Computed values

r2SCAN meta-GGA gives Sr3NiVO7 (space group I4mm) a maximum local spin moment of 0.970 Bohr magnetons.
PBE+U gives ordered MnZr0.5Ti0.5O3 (space group R3) a maximum local spin moment of 4.616 Bohr magnetons.
DFT (PBEsol) predicts that Hf2NbO8Ti (space group Pmmm) (+2.4% equibiaxial strain in (100)) has a maximum local spin moment of 0.239 Bohr magnetons and a direction-averaged in-plane stress σip (positive for tension) of 8.495 GPa.
PBE+U gives EuPt2Sn3 (space group Cmcm) a maximum local spin moment of 6.750 Bohr magnetons.
rSCAN gives scacchite (manganous chloride) (remark: not the ground state) a maximum local spin moment of 4.480 Bohr magnetons.
r2SCAN meta-GGA predicts that CdN2O10V2 (space group Fdd2) has a maximum local spin moment of 1.070 Bohr magnetons.
DFT (PBE) gives orthorhombic lithium copper vanadate (-4.5% equibiaxial strain in (010)) a maximum local spin moment of 0.591 Bohr magnetons. Experiment gives unstrained LiCuVO4 (orthorhombically distorted inverse spinel, Imma) an ordered moment of 0.31 μB (single crystal, for Cu, elastic neutron diffraction).
DFT (PBE) gives ReS8Ti2W (space group P-6m2) (under biaxial strain of +1.6% in the (0001) plane, other dimensions fixed) (remark: doubtful: the cells may be in different spin or electronic states, so their differences needn't come from the stated change) a maximum local spin moment of 0.000 Bohr magnetons.
DFT (PBE) predicts that O3-sodium chromium oxide (space group R-3m) (uniaxial strain ∥ [1-100]: -3%) (remark: not the ground state) has a maximum local spin moment of 2.697 Bohr magnetons.
PBE+U gives F11NaTiV2 (space group C2/m) a maximum local spin moment of 1.880 Bohr magnetons.
HSE06 hybrid DFT gives calcite-type vanadium(III) borate (space group R-3c) a maximum local spin moment of 1.606 Bohr magnetons.
HSE06 hybrid DFT predicts that KRuO4 (space group I41/a) has a maximum local spin moment of 0.535 Bohr magnetons. In the lab, KRuO4 (I41/a) shows an ordered moment of 0.57 μB (for Ru, estimated from a single weak magnetic reflection, at 3.5 K, by neutron diffraction, on a powder).
DFT (PBE) predicts that LuY2Fe3Ge6 (space group Cmmm) has a maximum local spin moment of 1.790 Bohr magnetons.
vdW-DF gives CaO3V (space group Cmcm) a maximum local spin moment of 0.979 Bohr magnetons.
PBE+U predicts that FeNiO2 (space group C2/m) has a maximum local spin moment of 3.534 Bohr magnetons.
rev-vdW-DF2 gives CdCl2-type NiCl2 (space group R-3m) (-1% biaxial strain in the (0001) plane) a maximum local spin moment of 1.418 Bohr magnetons, an energy difference ΔE with respect to the unstrained lattice of 1.835 meV atom⁻¹ and a direction-averaged in-plane stress σip (positive for tension) of -1.249 GPa. Measurements on unstrained NiCl2 (R-3m) find an ordered moment of 2.11 μB (for Ni).
WC predicts that rutile FeF2 (space group P42/mnm) (-1% biaxial strain in the (001) plane) has a maximum local spin moment of 3.762 Bohr magnetons. In experiments on unstrained FeF2 (P42/mnm), the ordered moment is 4 μB (for Fe, 23 K).
PBE+U predicts that FeO5RuTi (space group P-1) has a maximum local spin moment of 3.690 Bohr magnetons.
HSEsol gives tetracobalt nitride (space group Pm-3m) a maximum local spin moment of 1.971 Bohr magnetons. When Co4N (Pm-3m) is measured, the ordered moment is 1.75 μB (film, for Co, 17 K, polarised neutron reflectivity at 0.5 T).
DFT (PBE) gives Al2O6TiY (space group I-42m) (constrained to the YLuAl2O6 lattice) a maximum local spin moment of 0.875 Bohr magnetons.
PBE+U gives Ag2F7Mn2 (space group Imma) a maximum local spin moment of 4.570 Bohr magnetons.
HSE06 hybrid DFT predicts that CdMnSeTe (space group Cm) (-1.5% uniaxial strain along [100]) has a maximum local spin moment of 4.283 Bohr magnetons.
DFT (PBE) predicts that MnPd9Pt2 (space group P-3m1) has a maximum local spin moment of 3.830 Bohr magnetons.
DFT (PBEsol) gives an isolated sheet of F12MnSb2 (in-plane uniaxial ε = +1.5%, ⊥ shortest lattice translation) a maximum local spin moment of 4.143 Bohr magnetons, an energy difference ΔE with respect to the unstrained lattice of 0.332 meV atom⁻¹ and a uniaxial stress (tension positive) of 0.400 N/m.